Calculated properties

Task: estimate the DFT-PBEsol result for the (100) surface of yttrium titanium germanide YTiGe (space group #129) (film 8.0 angstroms in thickness).
Answer: near-Fermi-level density of states (DOS, window half-width ≈ 0.2 eV) 1.304 states/eV per atom

Task: estimate the PET-OMat-S (machine-learned potential) result for the (001) surface of Fe-Ni compound Fe₄Ni (space group #139) (film 7.1 angstroms in thickness).
Answer: surface energy per unit area 2.56 J/m^2

Q: What does SCAN give for a neutral V_Te center (site 1 of 5) in a sheet of Ge₂Sb₄Se₃Te₅ (28 atoms/cell)?
A: The calculated largest energy gap near the Fermi level is 0.312 eV and the calculated gap between the highest occupied and lowest unoccupied levels is 0.312 eV.

Task: estimate the DFT-PBEsol result for the (010) surface of HfZrO4 (space group P21/m) (5.4 Å film).
Answer: mean nearest-neighbour (NN) spacing 2.048 Å, slab thickness between the outermost nuclei 4.615 Å and shortest interatomic distance d_min 1.955 Å

Task: estimate the DFT (r2SCAN) result for PbSb2O6-type strontium metaantimonate.
Answer: E_f -2.08 eV atom⁻¹

Q: What does rVV10 give for a two-dimensional structure of MoSTe (space group #160) (1L nanosheet) (remark: doubtful)?
A: The electron affinity χ is 5.05 eV.

Q: What does r2SCAN+D3(BJ) give for a neutral Se vacancy (site 1 of 2) in W2SeTe3 (space group Pm) (24-atom cell, from the pure elements)?
A: The E_f is 3.72 eV.

Q: What does DFT-PBEsol give for the scandium indium oxide ScIn₃O₆ (space group #146) (remark: doubtful)?
A: The direction-averaged hole mass mh (harmonic mean) is 1.998 m0.

Task: estimate the PET-MAD-S 1.6 (machine-learned potential) result for Cd3HgZn2Te6 (space group P1).
Answer: transverse sound velocity vt of the polycrystalline aggregate 1.647 km s⁻¹ and θD from elastic constants 171.6 K

Q: What does DFT-PBEsol give for an Ag_Li center in LiSiNO (space group #29) (sublattice concentration 1/8)?
A: The unit-cell parameter a is 5.235 Å, the b is 6.479 Å, the unit cell dimension c is 4.783 Å, the mean dopant–neighbour distance over the 3 closest atoms is 2.240 Å and the atomic volume change ΔΩ/Ω0 is 3.223 %.

Task: estimate the DFT-PBEsol result for the (100) surface of Ni-Fe compound Ni₃Fe (space group #59) (film 4.0 angstroms in thickness).
Answer: near-Fermi-level density of states (DOS, window half-width ≈ 0.2 eV) 1.270 states/eV per atom, spin polarization P close to the Fermi level -69.11 % and largest atomic spin magnetic moment 2.864 μB

Q: What does hybrid DFT (HSE06) give for B2NAs (space group P-4m2)?
A: The calculated largest energy gap near the Fermi level is 0.687 eV and the calculated gap between the highest occupied and lowest unoccupied levels is 0.687 eV.

Q: What does DFT-PBE give for the (010) surface of GeSiO4 (space group P21212) (4.7 Å film)?
A: The ionisation energy is 7.72 eV.

Task: estimate the DFT-PBEsol result for a neutral Vac_S center (next to 4 Sc and 1 V) in ScVSi₂S₂ (space group #99) (24 atoms/cell).
Answer: near-Fermi-level density of states (DOS, window half-width ≈ 0.4 eV) 0.530 states/eV per atom, spin polarization P close to the Fermi level 7.53 %, total magnetization of the cell 0.933 μB and largest atomic spin magnetic moment 0.461 μB

Task: estimate the DFT-PBEsol result for a two-dimensional structure of TiSSe.
Answer: work function 5.45 eV

Task: estimate the DFT-PBEsol result for a Co_Pt center in Fe-Pt-Ni compound FePtNi₆ (space group #123) (sublattice concentration 1/4).
Answer: near-Fermi-level density of states (DOS, window half-width ≈ 0.4 eV) 1.193 states/eV per atom, spin polarization P close to the Fermi level -53.00 %, total magnetization of the cell 28.77 μB and largest atomic spin magnetic moment 2.829 μB

Q: What does r2SCAN+D3(BJ) give for bismuth sulfide (Bi₂S₃) (space group #12)?
A: The volume per atom is 25.8 Å³/atom.
Measurements on Bi2S3 (Pnma) find a volume of 25.36 Å³/atom (diffraction).

Q: What does DFT (LDA) give for Al₃AsSb₂ (space group #44) (remark: without LO-TO splitting)?
A: The highest-frequency Γ mode without LO–TO splitting is 348 cm⁻¹.

Q: What does PBE+D3(BJ) give for Zr substituting for Hf in HfNI (space group R-3m) (1 in 8)?
A: The substitution energy E_sub is 0.05 eV.

Task: estimate the DFT (LDA) result for Co substituting for Ru in Ru2Ni (space group P-3m1) (25% Co).
Answer: near-Fermi-level density of states (DOS, window half-width ≈ 0.4 eV) 1.386 states/eV per atom, spin polarization P close to the Fermi level -8.63 %, total magnetization of the cell 1.637 μB and largest atomic spin magnetic moment 1.292 μB

Task: estimate the WC result for rocksalt silver chloride (space group #225).
Answer: calculated largest energy gap near the Fermi level 0.706 eV and calculated gap between the highest occupied and lowest unoccupied levels 0.706 eV
As measured, it has a band gap of 3.2 eV (indirect).

Task: estimate the PBE+D3(BJ) result for the tungsten molybdenum oxide WMoO₄ (space group #8).
Answer: direction-averaged hole mass mh (harmonic mean) 0.483 m0, VRH shear modulus G 58.92 GPa, aggregate Young's modulus Y (VRH) 148.9 GPa and Poisson's ratio from the Hill-averaged bulk and shear moduli 0.263

Q: What does DFT-PBEsol give for a B_S center in strontium sulfite (SrSO₃) (space group #11) (sublattice concentration 1/6)?
A: The substitution energy E_sub is -0.64 eV.

Task: estimate the PBE+U result for the (100) surface of titanium niobium oxide TiNbO₄ (space group #119) (film 7.8 angstroms in thickness) (remark: doubtful: it includes the strain energy of another functional's geometry).
Answer: surface energy per unit area 0.64 J/m^2

Q: What does PET-MAD-S 1.6 (machine-learned potential) give for Ga substituting for Si in TaSiC2 (space group P3m1) (1 in 9)?
A: The substitution energy E_sub is 0.10 eV.

Task: estimate the DFT-PBEsol result for a L10 NiPd(110) slab (film 3.8 angstroms in thickness).
Answer: surface energy per unit area 2.08 J/m^2

Q: What does PBE+D3(BJ) give for a two-dimensional structure of Sn₂Ge₂S₄TeSe₃?
A: The calculated energy gap is 0.00 eV.

Task: estimate the r2SCAN+D4 result for the (11-20) surface of cadmium zinc selenide CdZnSe₂ (space group #156) (film 8.1 angstroms in thickness).
Answer: ionisation energy 6.05 eV

Q: What does optB88-vdW give for the indium gallium selenide InGa₃Se₄ (space group #156)?
A: The calculated largest energy gap near the Fermi level is 0.506 eV and the calculated gap between the highest occupied and lowest unoccupied levels is 0.506 eV.

Task: estimate the DFT (r2SCAN) result for the (110) surface of Ti-Ta-Al compound TiTaAl₂ (space group #47) (film 6.9 angstroms in thickness).
Answer: near-Fermi-level density of states (DOS, window half-width ≈ 0.2 eV) 0.949 states/eV per atom

Q: What does DFT (r2SCAN) give for the (110) surface of magnesium zinc oxide Mg₃ZnO₄ (space group #123) (film 10.6 angstroms in thickness)?
A: The electron affinity χ is 1.88 eV.

Q: What does DFT-PBE give for the (11-20) surface of barium calcium fluoride BaCaF₄ (space group #166) (film 8.4 angstroms in thickness)?
A: The surface energy per unit area is 0.32 J/m^2.